Simulation summary

PET-OMat-S (machine-learned potential) gives Ti2Te3 (R-3) (-1.5% biaxial strain in the (10-10) plane) a volume of 25.1 Å3/atom.

DFT-PBEsol predicts that K₂PdZn₂Cl₈ (C2/m) has a volume of 28.2 Å3/atom.

DFT-r2SCAN predicts that Hf₃Ge₂ (P4/mbm) (-2.4% isotropic strain within the (001) plane) has a volume of 18.2 Å3/atom.

DFT-PBEsol predicts that BeCdSeTe (P-4m2) has a volume of 24.8 Å3/atom.

DFT-r2SCAN gives CoNi₇Si₂Ge₂ (Pm) (+2% isotropic strain within the (010) plane) a volume of 11.3 Å3/atom.

revTPSS predicts that Pb₄CdSe₅ (I4/mmm) has a volume of 27.9 Å3/atom.

MACE-MPA-0 (machine-learned potential) gives BaCaRu₂O₆ (Pmn2₁) (pressure: 2.5 GPa) a volume of 12.5 Å3/atom.

PET-MAD-S 1.6 (machine-learned potential) gives Ni₂In (Pnma) (+1.5% uniaxial deformation along [001]) a volume of 13.6 Å3/atom. Experiment gives unstrained Ni2In (P63/mmc) a volume of 13.56 Å³/atom (diffraction).